Within r2SCAN+rVV10, a random alloy of GaTe0.25Se0.75 [P63/mmc] is found to have a volume per atom of 26.2 A^3/atom.
Within r²SCAN, a random alloy of ZrMn0.75Ir0.25Ge [Pnma, #62] is found to have a volume per atom of 16.9 A^3/atom.
BiSbBr6 [C2, #5] was studied in r2SCAN+rVV10, where its volume per atom equals 34.4 A^3/atom.
velikite (Cu2HgSnS4) was studied in r²SCAN, where its volume per atom equals 21.3 A^3/atom.
Within r²SCAN, a random alloy of Y0.5Ga1.5Se3 [Cc, #9] (remark: The cell didn't keep the structure that is given, since its atoms moved up to 1.9 Å from their sites, so its values are those of a distorted form) is found to have a volume per atom of 27.3 A^3/atom.
Within r²SCAN, a random alloy of ZnTe0.067O0.933 [F-43m, #216] is found to have a volume per atom of 12.5 A^3/atom.
Within r²SCAN, a random alloy of Au0.746Cu0.254 [Fm-3m, #225] is found to have a volume per atom of 16.2 A^3/atom.
A random alloy of Ga0.533Bi1.467Te3 [R-3m, #166] was studied in r2SCAN+rVV10 (remark: The cell didn't keep the structure that is given, since its atoms moved up to 1.1 Å from their sites, so its values are those of a distorted form), where its volume per atom equals 34.4 A^3/atom.
Pd3Te2 [R32] was studied in r²SCAN, where its volume per atom equals 21.5 A^3/atom.
A random alloy of W0.75Ta0.25S2 [R3m] was studied in r2SCAN+rVV10, where its volume per atom equals 18.3 A^3/atom.
Within r²SCAN, a random alloy of Nb5Se3Sb [I4/m, #87] is found to have a volume per atom of 19.6 A^3/atom.
A random alloy of Ti5Si1.5Ga1.5 [P6_3/mcm, #193] was studied in r²SCAN, where its volume per atom equals 15.9 A^3/atom.
Within r²SCAN, CoBO3 [R-3c] is found to have a volume per atom of 7.8 A^3/atom.
CuNiF5 [P-1] was studied in r²SCAN, where its volume per atom equals 11.7 A^3/atom.
Within r²SCAN, LaV3O9 [P2_1/m, #11] is found to have a volume per atom of 13.3 A^3/atom.
AgGaTe2 [P-4m2] was studied in r2SCAN+rVV10, where its volume per atom equals 30.2 A^3/atom. When AgGaTe2 (I-42d) is measured, the volume is 29.51 Å³/atom (diffraction).
Hf3ZrO8 [I-42m] was studied in r²SCAN, where its volume per atom equals 11.2 A^3/atom.
Within r²SCAN, a random alloy of Zr1.25Mn3.75Si3 [P6_3/mcm, #193] is found to have a volume per atom of 14.7 A^3/atom.
Within r2SCAN+rVV10, Sn4As3 [R-3m] is found to have a volume per atom of 24.9 A^3/atom. In experiments on it, the volume is 24.76 Å³/atom (diffraction).
Within r2SCAN+rVV10, a random alloy of Sb1.8As0.2Te3 [R-3m, #166] is found to have a volume per atom of 32.4 A^3/atom.
Mg3Te2Se [Cc] was studied in r2SCAN+rVV10, where its volume per atom equals 30.7 A^3/atom.
A random alloy of ZnS0.077O0.923 [F-43m, #216] was studied in r²SCAN, where its volume per atom equals 12.3 A^3/atom.
Within r²SCAN, lithiowodginite (LiTa3O8) is found to have a volume per atom of 11.5 A^3/atom. In experiments on LiTa3O8 (C2/c), the volume is 11.41 Å³/atom (diffraction).
PuPt5 [P6/mmm, #191] was studied in r²SCAN, where its volume per atom equals 18.3 A^3/atom.
Within r²SCAN, a random alloy of Bi0.25Lu0.75VO4 [I4_1/a, #88] is found to have a volume per atom of 11.7 A^3/atom.
A random alloy of Ge0.255Si0.745 [Fd-3m, #227] was studied in r²SCAN, where its volume per atom equals 20.8 A^3/atom.
Within r²SCAN, a random alloy of Lu1.25In0.75O3 [Ia-3, #206] is found to have a volume per atom of 13.6 A^3/atom.
A random alloy of GdSc0.375Ti0.625O3 [Pnma, #62] was studied in r2SCAN+U, where its volume per atom equals 12.1 A^3/atom.
Within r2SCAN+U, a random alloy of Zn0.25Fe0.75V2O4 [I41/a] is found to have a volume per atom of 10.8 A^3/atom.
Within r2SCAN+U, a random alloy of Cu0.25Ni0.75O [Fm-3m, #225] is found to have a volume per atom of 9.2 A^3/atom.
Within r²SCAN, a random alloy of Pt0.25Ir0.75Ge [Pnma, #62] is found to have a volume per atom of 15.8 A^3/atom.
A random alloy of Ti0.25V0.75Al3 [I4/mmm] was studied in r²SCAN, where its volume per atom equals 14.7 A^3/atom.